* Ga2NP (P-4m2), -1.2% uniaxial strain along [100]: PET-MAD-S 1.6 (machine-learned potential) mean atomic volume 15.4 Å^3/atom
* antiperovskite OPbSr3: revPBE mean atomic volume 29.0 Å^3/atom [experimental value: volume 27.32 Å³/atom (diffraction)]
* Al4AsP3 (Cm, No. 8), under biaxial strain of +2.4% in the (001) plane: MACE-MPA-0 (machine-learned potential) mean atomic volume 21.8 Å^3/atom
* MgZn2O3 (Cmc21): CHGNet 0.3.0 (machine-learned potential) mean atomic volume 12.4 Å^3/atom
* LiO6RbTa2 (R32, No. 155): PBEsol mean atomic volume 12.4 Å^3/atom
* cubic SrTiO3 (Pm-3m): PBEsol mean atomic volume 11.8 Å^3/atom [experimental value: volume 11.91 Å³/atom (diffraction)]
* Nb2MoN3 (P-3m1): r²SCAN mean atomic volume 10.5 Å^3/atom
* tungsten(IV) sulfide (WS2) (P63/mmc, No. 194), under biaxial strain of -3% in the (0001) plane: PBE+D3(BJ) mean atomic volume 16.6 Å^3/atom [experimental value: unstrained WS2 (P63/mmc): volume 17.68 Å³/atom (diffraction)]
* Al8Cu3Ir (C222, No. 21), under biaxial strain of +1.5% in the (010) plane: r²SCAN mean atomic volume 15.0 Å^3/atom
* Pd4GeSi (P-6m2), at 6 GPa: MACE-MPA-0 (machine-learned potential) mean atomic volume 14.4 Å^3/atom
* C6Cs2IrLiN6 (Fm-3m, No. 225), under biaxial strain of +3.6% in the (001) plane: MACE-MPA-0 (machine-learned potential) mean atomic volume 20.7 Å^3/atom [experimental value: unstrained C6Cs2IrLiN6 (Fm-3m): volume 19.25 Å³/atom (diffraction)]
* MgZnO2 (P3m1), -2% biaxial strain in the (10-10) plane: rigid-ion Morse (force field) mean atomic volume 9.0 Å^3/atom
* AgCuPd2 (Fm-3m, No. 225): PBE mean atomic volume 15.3 Å^3/atom
* PtNiAl3 (P3m1), at 16 GPa: LDA mean atomic volume 13.3 Å^3/atom
* SSe7W4 (P3m1, No. 156), under biaxial strain of +1.6% in the (0001) plane: GFN1-xTB (tight binding) mean atomic volume 19.1 Å^3/atom
* Ba2TiPbO6 (Amm2), -4.5% uniaxial strain along [100]: r²SCAN+rVV10 mean atomic volume 14.3 Å^3/atom
* MoTaW6 (P2/m, No. 10), under biaxial strain of +2% in the (001) plane: EAM (force field) mean atomic volume 16.5 Å^3/atom
* AlAsGaN (Pm, No. 6): PET-OMat-S (machine-learned potential) mean atomic volume 16.5 Å^3/atom
* K4ZnBiAs (R3m), +1% biaxial strain in the (10-10) plane: PBE mean atomic volume 42.4 Å^3/atom
* Co5Pd2 (C2/m), +3% biaxial strain in the (100) plane: EAM (force field) mean atomic volume 12.7 Å^3/atom
* Al2LiPt (Fm-3m, No. 225): PET-OMAD-S (machine-learned potential) mean atomic volume 13.8 Å^3/atom [experimental value: volume 13.44 Å³/atom (diffraction)]
* GaNaO4Si (I212121, No. 24), at p = 3 GPa: PBEsol mean atomic volume 11.2 Å^3/atom
* GaInP2 (P3m1, No. 156): MACE-MPA-0 (machine-learned potential) mean atomic volume 23.8 Å^3/atom
* Na2KS3 (Amm2), +0.75% uniaxial strain along [100]: PET-OMAD-S (machine-learned potential) mean atomic volume 24.8 Å^3/atom
* L12 In3Sc: PBEsol mean atomic volume 21.8 Å^3/atom [experimental value: volume 22.18 Å³/atom (diffraction)]
* InP (P-6m2): PBEsol mean atomic volume 21.1 Å^3/atom [experimental value: InP (F-43m): volume 25.03 Å³/atom (diffraction)]
* PbSe2Sn (R-3m, No. 166): PBE mean atomic volume 28.8 Å^3/atom
* FeO2Sr (P4/mmm, No. 123), AFM, alternating (001) planes: WC mean atomic volume 13.1 Å^3/atom [experimental value: FeO2Sr (P4/mmm): volume 13.84 Å³/atom (diffraction)]
* CdCl2-type anhydrous magnesium chloride, at p = 4 GPa: LDA mean atomic volume 18.7 Å^3/atom [experimental value: MgCl2 (R-3m) at ambient pressure: volume 21.88 Å³/atom (diffraction)]
* La2Pd3IrSn4 (P4mm): PBE mean atomic volume 23.0 Å^3/atom
* AlIn2N4Sc (Pm, No. 6), under biaxial strain of +3% in the (100) plane: PET-OMAD-S (machine-learned potential) mean atomic volume 14.4 Å^3/atom
* Ge3Si12Sn (R3m, No. 160), under biaxial strain of +1.5% in the (0001) plane: r²SCAN mean atomic volume 21.9 Å^3/atom